At the PBEsol level, CsRbCdBe2O4 (Cm) (remark: doubtful) shows a reciprocal of the direction-averaged inverse hole effective mass of 2.579 m0.

At the PET-OMat-S (machine-learned potential) level, TiNiSi2 (P4/nmm) shows a stiffness matrix element C44 of 115.6 GPa, a ν (Hill average) of 0.221, an aggregate compressional wave velocity V_P of 7.182 km s⁻¹, a transverse sound velocity v_t of the polycrystalline aggregate of 4.301 km s⁻¹ and an elastic Debye temperature θ_D of 597.1 K.

According to r2SCAN, ordered HgS0.75Te0.25 (Amm2) has a V/N of 28.3 Å³ per atom.

At the LDA level, SbB3N4 (P-4m2) shows an electronic DOS in a window of about ±0.2 eV centered on the Fermi energy of 0.177 states/eV per atom.

At the r2SCAN+D3(BJ) level, K2LiSb (F-43m) shows a heat of formation of -0.56 eV atom⁻¹.

According to PBEsol, RbMgZnBO3Br2 (R3) has a heat of formation of -2.06 eV atom⁻¹.

At the HSE06 level, Y2MgAl (P4/mmm) shows a V/N of 25.3 Å³ per atom.

At the r2SCAN level, ordered Cd0.5Zn0.5SiP2 (I-4) shows a V/N of 20.1 Å³ per atom.

According to SCAN, Ba2LaSbO6 (Fm-3m) has a calculated band-gap energy of 4.84 eV.

According to HSE06+D3(BJ), I3BrCl4 (Pm) has a V/N of 35.6 Å³ per atom.

At the PBEsol level, YScV2O8 (I-4) (-0.75% biaxial strain in the (001) plane) shows a calculated band-gap energy of 2.48 eV.

At the PET-OMAD-S (machine-learned potential) level, YCuSe2 (C2/m) shows a Voigt–Reuss–Hill shear modulus of 25.75 GPa, an E_Hill of 66.73 GPa, a ν (Hill average) of 0.296, an aggregate compressional wave velocity V_P of 3.916 km s⁻¹, a transverse sound velocity v_t of the polycrystalline aggregate of 2.108 km s⁻¹ and an elastic Debye temperature θ_D of 249.2 K.

At the BLYP level, CaPd2GeSi (I4mm) shows a V/N of 19.6 Å³ per atom.

According to LDA, ordered Ba0.5Ca0.5As (P-6m2) (-1% uniaxial strain along [1-100]) has a V/N of 29.2 Å³ per atom.

According to BEEF-vdW, YNiCuZn (R3m) has a V/N of 17.4 Å³ per atom.

According to HSE06, K2NaBi (F-43m) has a calculated min. direct gap of 0.517 eV.

According to BEEF-vdW, Au2AgGa (R-3m) has a V/N of 18.5 Å³ per atom.

At the HISS level, ordered ZnGa0.5Al0.5 (C2/m) (remark: without LO-TO splitting) shows a highest-frequency Γ mode without LO–TO splitting of 260 cm^-1.

At the PBEsol level, ordered Mg0.25Cd1.75C (P-43m) shows a V/N of 15.7 Å³ per atom.

At the PBEsol level, LaIrSiN (P4/nmm) shows an electronic DOS in a window of about ±0.2 eV centered on the Fermi energy of 0.333 states/eV per atom, a Voigt–Reuss–Hill shear modulus of 90.51 GPa, an E_Hill of 231.6 GPa, a stiffness matrix element C11 of 265.9 GPa, a stiffness matrix element C12 of 120.0 GPa and a stiffness matrix element C13 of 115.2 GPa.

At the HSE06 level, MgCuGa (P-62m) shows a compression modulus of 73 GPa.

According to r2SCAN, LiCuS (Cmcm) has a frequency of the highest optical mode at Γ in the computed cell of 361.4 cm^-1.

At the r2SCAN level, ordered Mg0.4Zn0.6Se0.4Te0.6 (R3m) shows a ρ of 4.669 g/cm3, a mean distance to the closest neighbouring atom of 2.570 angstrom, an a-axis length of 4.283 angstrom and an average nearest-neighbor distance at the 4-coordinate Mg site of 2.692 angstrom.

According to MACE-MPA-0 (machine-learned potential), ScNi2B2 (C2/c) has a V/N of 11.0 Å³ per atom.

At the PBEsol level, BaIr2Cu (R3m) shows a compression modulus of 100 GPa.

According to r2SCAN, Sr2PbSnO6 (P21/c) has a heat of formation of -2.20 eV atom⁻¹.

At the HSE06 level, PbSe2 (Pa-3) (+2.4% biaxial strain in the (111) plane, other dimensions held) (remark: without LO-TO splitting) shows a highest-frequency Γ mode without LO–TO splitting of 277 cm^-1.

At the PET-MAD-S 1.6 (machine-learned potential) level, ScTi2Al4 (I4/mmm) (remark: without LO-TO splitting) shows a highest-frequency Γ mode without LO–TO splitting of 375 cm^-1.

According to AM05, Zr2CN (P63/mmc) has an electronic DOS in a window of about ±0.2 eV centered on the Fermi energy of 0.371 states/eV per atom.

According to SevenNet-0 (machine-learned potential), ScCdAg2 (P4mm) (remark: doubtful: it relaxed to a cell whose proportions differ from the given one's by over 8%) has a V/N of 20.1 Å³ per atom.

At the HSE06 level, wolframite nickel(II) tungstate (-2% biaxial strain in the (001) plane) (remark: not the ground state) shows a largest local spin magnetic moment μ_spin of 1.746 Bohr magnetons, an E(ε) − E(0) of 8.433 meV atom⁻¹ and a mean biaxial stress (tension positive) of -6.427 GPa. Experimentally, unstrained NiWO4 (P2/c) has an ordered moment of 2.25 μB (single crystal, for Ni, single-crystal neutron diffraction).

According to HSE06, Ge (germanium) (Cmcm) has a V/N of 19.3 Å³ per atom. Experiment gives Ge (Fd-3m) a volume of 22.63 Å³/atom (298 K, diffraction).